First-principles data

NbTi3O8 (P2/m, monoclinic)
functional: WC
remark: doubtful
density of states within about 0.4 eV of the Fermi level: 0.336 states/eV per atom

Hf2ZrS5Se (P3m1, trigonal)
functional: r²SCAN+D3(BJ)
hole mass (harmonic mean over directions): 0.334 m_e

TaPt3S6Se2 (P2/m), +1% biaxial strain in the (100) plane
functional: GFN1-xTB (tight binding)
remark: doubtful: the average over energy may be far from the value at the Fermi level itself, and can even change the other way
density of states within about 0.4 eV of the Fermi level: 0.355 states/eV per atom

GeSi6C7 (R3m, rhombohedral)
functional: SevenNet-0 (machine-learned potential)
shear modulus (Hill average): 118.0 GPa
Young's modulus (Hill average): 296.2 GPa
elastic constant C11: 376.0 GPa
elastic constant C12: 142.9 GPa
elastic constant C13: 91.52 GPa
elastic constant C33: 406.4 GPa

Co2ZnSn (P4/mmm), spins alternating (110) planes
functional: PBEsol
density of states within about 0.4 eV of the Fermi level: 0.701 states/eV per atom
largest spin moment on one atom: 0.000 μB
energy relative to the ferromagnetic start: 0.62 meV per Co atom

B33 CuZr, (100) biaxial strain, ε = -3%
functional: PET-OMat-S (machine-learned potential)
energy relative to the unstrained cell: 12.38 meV/atom
mean in-plane stress, positive in tension: -3.400 GPa

vanadium pentoxide (I4/mmm, tetragonal)
functional: r²SCAN
volume: 15.2 Å³ per atom
experimental value: V2O5 (Pmmn): volume = 12.91 Å³/atom (diffraction)

RbAu3Se2 (P-3m1, trigonal), (0001) biaxial strain, ε = +1.2%
functional: revPBE
mean electron effective mass: 0.33 electron masses

CsAsI4 (Cmmm, orthorhombic)
functional: LDA
remark: doubtful: it includes the strain energy of another functional's geometry
formation energy: -0.85 eV per atom

lead metaniobate (R3, rhombohedral), (0001) biaxial strain, ε = +0.5%
functional: PBEsol
theoretical band gap: 2.62 eV

hexagonal close-packed palladium, hexagonal close-packed starting structure
functional: SCAN
density of states within about 0.2 eV of the Fermi level: 2.174 states/eV per atom
mean Fermi velocity: 2.633 10⁵ m/s
energy relative to the fcc structure: 35.39 meV/atom

Li2TaNbO6 (R-3, rhombohedral)
functional: r²SCAN
theoretical smallest direct gap: 3.368 eV

BaCaTi2O6 (Amm2)
functional: TPSS
formation energy: -3.19 eV per atom

SbVF8 (C2/m, monoclinic), at the lattice parameters of SbTaF8
functional: PBE+D3(BJ)
mean distance to the nearest neighbour: 1.913 Å
mean distance from the V site to its 6 nearest neighbours: 1.902 Å

Ge2SiN4 (I-42d, tetragonal), (001) biaxial strain, ε = -1.2%
functional: PBEsol
strain normal to the (001) plane: 1.373 %

VFeS2F2 (Pmm2, orthorhombic), under 8 GPa pressure
functional: SCAN
net magnetic moment: 0.50 μB per atom

Ag3In3AuSb (Pmm2)
functional: rev-vdW-DF2
theoretical band gap: 0.00 eV

h-boron nitride (P6_3/mmc, hexagonal), +1% equibiaxial strain in (0001), other strain components zero
functional: non-SCC DFTB+LJ (tight binding)
mean electron effective mass: 0.59 electron masses

zinc-blende SiGe
functional: GFN1-xTB (tight binding)
shear modulus (Hill average): 38.79 GPa
Young's modulus (Hill average): 99.49 GPa
energy relative to the Pmm2 structure: 6.71 meV/atom

calcium fluoride (Fm-3m, cubic)
functional: r²SCAN
hole mass (harmonic mean over directions): 2.017 m_e

SnSi3O8 (C2, monoclinic), (001) biaxial strain, ε = -1.5%
functional: rigid-ion Morse (force field)
volume: 14.3 Å³ per atom

AlGa3O6 (R3, rhombohedral), (0001) biaxial strain, ε = -1.5%
functional: PBE
lattice constant a: 4.926 Å
lattice constant c: 13.64 Å
density: 5.772 g/cm³
mean distance to the nearest neighbour: 1.911 Å
shortest distance from O to its first shell of neighbours: 1.881 Å
longest distance from O to its first shell of neighbours: 2.115 Å

L12 Pt3Fe
functional: PBE
remark: not the ground state
net magnetic moment: 1.07 μB per atom
experimental value: Pt3Fe (disordered, Fm-3m): saturation moment per atom = 1 μB (disordered by plastic deformation, 24.9 at.% Fe)

In2TeS (Fmmm, orthorhombic)
functional: PET-MAD-S 1.6 (machine-learned potential)
lowest optical phonon at the zone centre (negative if imaginary): -44.08 cm⁻¹